DFT results

black orthorhombic caesium lead iodide was studied in mBJ, where its computed energy band gap equals 3.25 eV.
Within LDA, Na3PS4 in I-43m is found to have a Voigt–Reuss–Hill shear modulus of 14.87 GPa, a Young's modulus (Voigt–Reuss–Hill average) of 38.72 GPa, an elastic stiffness c11 of 61.00 GPa, an elastic stiffness c12 of 18.34 GPa and an elastic stiffness c44 of 11.64 GPa.
W3MoS8 in P-6m2 was studied in SevenNet-0+D3(BJ) (machine-learned potential), where its atomic volume equals 17.3 Å^3/atom.
Within PET-MAD-S 1.6 (machine-learned potential), Zr2Ge2PBr in P4mm is found to have an atomic volume of 19.0 Å^3/atom.
PbTaSbO6 in F-43m was studied in HSE06@PBE, where its computed smallest direct gap equals 4.747 eV.
Within GFN1-xTB (tight binding), Ti8C5 in R-3m (biaxially strained by +1% in the (11-20) plane) is found to have a strain-induced change in total energy of 2.893 meV per atom and a mean in-plane stress σ∥ (positive = tensile) of 3.550 GPa.
ScGe2SbTe5 in P3m1 (-2.4% biaxial strain parallel to (0001), zero out-of-plane strain) was studied in rVV10, where its hole eff. mass (directional harmonic avg.) equals 0.112 m_0, its strain-induced change in total energy equals 11.58 meV per atom and its mean in-plane stress σ∥ (positive = tensile) equals -2.667 GPa.
2H-SiGe (ε_[1-100] = -1.5%, uniaxial) was studied in GGA-PBEsol (remark: without LO-TO splitting), where its highest optical phonon frequency at Γ equals 410 cm^-1. In the lab, Si0.5Ge0.5 (diamond-type random alloy, Fd-3m) shows a highest zone-centre phonon of 490 cm⁻¹ (film, 300 K, Raman scattering).
In6Al2P7As in P3m1 (using the Ga6Al2P7As cell parameters) was studied in r²SCAN, where its me* equals 0.36 m_0.
Within MACE-MPA-0 (machine-learned potential), Sn4S3Se in Cmmm (biaxially strained by +0.75% in the (001) plane) is found to have an atomic volume of 26.0 Å^3/atom.
PrBiTe2Cl2 in P4mm was studied in MACE-MPA-0+D3(BJ) (machine-learned potential), where its formation enthalpy equals -1.35 eV per atom.
Within PBE+D3(BJ), TaSn2S3Se3 in P3m1 (at p = 0.5 GPa) is found to have an a-axis lattice constant of 3.619 angstrom, a c lattice constant of 17.61 angstrom, a mass per unit volume of 6.247 g/cm3, a ⟨dNN⟩ of 2.599 angstrom, a shortest Ta nearest-neighbour distance of 2.624 angstrom and a maximum first-shell Ta–neighbour separation r_max of 2.626 angstrom.
SnGeO4 in P2_1/c (+1.6% biaxial strain parallel to (001), zero out-of-plane strain) was studied in HSE06@PBE, where its computed energy band gap equals 1.99 eV.
Within PET-MAD-S 1.6 (machine-learned potential), RuCuAl2 in Cmmm (-1.5% biaxial strain in the (100) plane) is found to have an atomic volume of 12.8 Å^3/atom.
Within PBE+D3(BJ), ScB7P8 in Imm2 is found to have a formation enthalpy of 0.27 eV per atom.
Within GGA-PBEsol, Zn3P2 in Pn-3m is found to have a density of electronic states g(E) within roughly 0.2 eV on either side of the Fermi level of 0.135 states/eV per atom.